Task: estimate the r²SCAN result for Be2CoS3 (I-4m2).
Answer: volume per atom 16 Å3/atom

Q: What does PBE disordered spins, mean field give for Co2Mg2NiSe5 (P-4m2) (transition: Néel)?
A: The molecular-field Néel point from a spin-disorder calculation is 292 K.

Q: What does PBE+U give for wurtzite MnO?
A: The volume per atom is 14 Å3/atom.
When it is measured, the volume is 13.26 Å³/atom (diffraction).

Q: What does r2SCAN+rVV10 give for YMnAsO (I4mm)?
A: The calculated band gap is 0.0 eV.